Task: estimate the GW (G₀W₀@r2SCAN) result for alpha-Si3N4.
Answer: theoretical E_g (direct) 7.08 eV, renormalisation factor Z at the valence-band maximum 0.81 and spectral weight of the quasiparticle peak at the CBM 0.85
In experiments on it, the optical gap is 5.6 eV (powder, diffuse reflectance edge).

Q: What does r2SCAN give for NpCe2Na3S6 [C2/m]?
A: The theoretical E_g (direct) is 0.72 eV and the theoretical E_g (with SOC) is 0.64 eV.

Q: What does HSE06 give for Fe2P2O7·2H2O [P2_1/c]?
A: The theoretical E_g (direct) is 4.08 eV.

Task: estimate the HSE06 result for Tm2Te3 [Fddd] (remark: 4f levels left out).
Answer: theoretical E_g (direct) 1.09 eV, theoretical E_g (with SOC) 0.76 eV and theoretical direct band gap with SOC 0.76 eV